compound; space group; system; functional; remark; atomic volume [Å³/atom]; experimental value
CaLaZn; I4mm; -; MACE-MPA-0 (machine-learned potential); -; 31.0; -
V6NiBi2; P-62m; -; BEEF-vdW; -; 16.5; -
C6H14N4O6; P21/c; +4.5% biaxial strain in the (100) plane; rVV10; -; 8.8; unstrained C6H14N4O6 (P21/c): volume 9.43 Å³/atom (297 K, diffraction)
Ga2AlN3; P3m1; +2% biaxial strain in the (0001) plane; r²SCAN; -; 11.4; -
carbon monoxide; Pnma; at 2 GPa; HSE06+D3; -; 16.8; -
PdAg3Au3In5; P3m1; -; r²SCAN; -; 21.7; -
La5As4Sb; Immm; -; r²SCAN; -; 30.8; -
SrNbB4; P6/mmm; -; PET-OMat-S (machine-learned potential); -; 11.3; -
ZrNbW4Cr2N4; I4mm; -2.4% uniaxial strain along [001]; PET-MAD-S 1.6 (machine-learned potential); -; 11.6; -
CsNiO2; Cmcm; no spin; MS1; -; 22.4; -
Sr5PbTe6; P-31m; -; GAM; -; 40.2; -
Sc3Ru2Zn4; C2/m; -; GGA-PBEsol; -; 16.3; -
GeSi13; Cm; at 1.5 GPa; LDA; -; 19.4; -
LiSr2AgP2; P-6m2; -; LC-ωPBE; -; 22.3; -
Sn8S4SeTe3; C2/m; -1% uniaxial strain along [001]; GGA-PBEsol; -; 26.5; -
Sc3Rh2Pt; P4/mmm; -; r2SCAN+SOC; doubtful: the k-mesh, or the interpolation on it, may be too coarse; 16.9; -
ZnSnS; Cmcm; at 1 GPa; r2SCAN+rVV10; -; 21.1; -
Ba2PbScTi2O9; P-3m1; -; mBEEF; -; 13.3; -
LuCu2O4; I41/a; -2% uniaxial strain along [001]; r²SCAN; -; 10.5; -
Ni3Au2AgGe2; Amm2; -; r²SCAN; -; 14.9; -
Pd2CoSn4; C2/m; -1.5% biaxial strain in the (001) plane; PET-MAD-S 1.6 (machine-learned potential); -; 19.6; -
IrAsF6; R-3; -; BLYP; -; 14.9; -
OsRhPtNi; Pmmm; -; r²SCAN; -; 13.5; -
AgCd2AlSe4; Amm2; -; r²SCAN; -; 27.1; -
Y2Mn3CoPb4; P-4m2; -; r²SCAN; "not the ground state; doubtful: two programs disagree under PBEsol"; 23.3; -
AuInS2; P42/m; -; r²SCAN; -; 29.9; -
V4N; Pm-3m; +1% biaxial strain in the (110) plane; r²SCAN; -; 11.9; -
Pb3Zn2S2Te3; Imm2; -; GGA-PBEsol; -; 33.0; -
B4BiAsSb2; Amm2; +0.8% biaxial strain in the (001) plane; r²SCAN; -; 17.8; -
Ba3RuFe2Se9; P-3m1; -; GGA-PBEsol; -; 23.5; -
SnPt4S4Se6; P3m1; -; rev-vdW-DF2; -; 20.7; -
silicon carbide; Cm; -; r²SCAN; -; 11.3; SiC (R3m): volume 10.35 Å³/atom (diffraction)